DFT results

| Formula | Space group | Theory | Optical birefringence | Refractive index n | experiment |
|---|---|---|---|---|---|
| aluminum(III) oxide | Cm | r²SCAN, of the electrons alone, at long wavelengths | 0.033 | 1.688 | Al2O3 (corundum, R-3c): size of the birefringence = 0.008 (single crystal, visible); Al2O3 (sapphire, R-3c): refractive index = 1.76 (birefringent) |
| carborundum | P6₃/mmc | r²SCANh, of the electrons alone, at long wavelengths | 0.122 | 2.758 | SiC (6-layer polytype, P63mc): size of the birefringence = 0.043 (at 589 nm, Thibault's sodium-light value); SiC (α, wurtzite, P63mc): refractive index = 2.65 (300 K) |
| Na₉Sr(CN₂)₅(N₃) | P4/mmm | r²SCAN, of the electrons alone, at long wavelengths | 0.007 | 1.672 | - |
| Tl2Hg4AlCl9 | P1 | HSEsol, of the electrons alone, at long wavelengths | 0.264 | 1.868 | - |